| formula | symmetry | case | observed | functional | remark | result |
|---|---|---|---|---|---|---|
| calcium iridium arsenide (Ca₂Ir₃As) | R3̄m, #166 | - | - | SevenNet-l3i5 (machine-learned potential) | - | min. optical phonon freq. at Γ (imag. as negative) -99.48 cm-1 |
| cadmium zinc oxide (CdZnO₂) | I4̄2d, #122 | - | - | r2SCAN+rVV10 | - | mean atomic volume 14 Å3/atom |
| TiS | P63/mmc | -2.4% biaxial strain in the (10-10) plane, other dimensions held | - | DFT (PBEsol) | doubtful: the average over energy may be far from the value at the Fermi level itself, and can even change the other way | density of states within about 0.2 eV of the Fermi energy 0.540 states/eV per atom |
| ZrS | P4/nmm | +2% biaxial strain in the (001) plane | unstrained ZrS (P4/nmm): volume 19.88 Å³/atom (diffraction) | HSE03 | - | mean atomic volume 18 Å3/atom |
| Ba₂AgAsO₆ | I4/m, #87 | - | - | r2SCAN meta-GGA | without LO-TO splitting | top zone-centre optical mode 665 cm-1 |
| intermetallic Nb₅Ag | Cmmm, #65 | uniaxial strain ε = +1.5% along [100] | - | HSE06 hybrid DFT | - | mean atomic volume 18 Å3/atom |
| Mg₂GeO₄ | Imma, #74 | uniaxial strain ε = -1% along [001] | Mg2GeO4 (spinel, Fd-3m): optical gap 5.1 eV (film, spectroscopic ellipsometry) | HSE06 hybrid DFT | - | computed VBM–CBM gap 5.0 eV |
| Zn₂Cd₃S₂Te₃ | Imm2, #44 | - | - | Stillinger-Weber (force field) | - | mean atomic volume 28 Å3/atom |
| SiO₂ | P2₁/c, #14 | +1.5% (100) biaxial strain, out-of-plane dimension fixed | unstrained SiO2 (P42/mnm): optical gap 8.75 eV (single crystal, 290 K, optical absorption threshold) | DFT-LDA | - | computed minimum direct band gap 6.326 eV |
| Fr₂Se₂S | Cmc2₁, #36 | - | - | r2SCAN meta-GGA | - | electron effective mass 0.62 m₀ |
| NbMo4 | R-3m | - | - | DFT (PBEsol) | without LO-TO splitting | top zone-centre optical mode 251 cm-1 |
| Cd2YSbO6 | R3 | - | - | GW (G0W0 from r2SCAN) | - | computed minimum direct band gap 3.601 eV |
| BiIn₂SbTe₆ | Pm, #6 | (001) biaxial strain, ε = +1.5% | - | rVV10 | - | mean atomic volume 34 Å3/atom |
| Ba₃S₂Se | P3̄m1, #164 | in the unit cell of Pb₃S₂Se | - | B3LYP | - | computed minimum direct band gap 3.010 eV |
| Cu₆Se₃S | R3, #146 | - | - | DFT (PBEsol) | - | polycrystalline longitudinal elastic wave velocity v_l 4.143 km/s; S-wave velocity of the polycrystalline material 1.827 km/s; Debye characteristic temperature from elastic data 244.9 K |
| Sb2Se2Te | R-3m | - | - | HSE06+D3(BJ) | - | computed VBM–CBM gap 0.4 eV |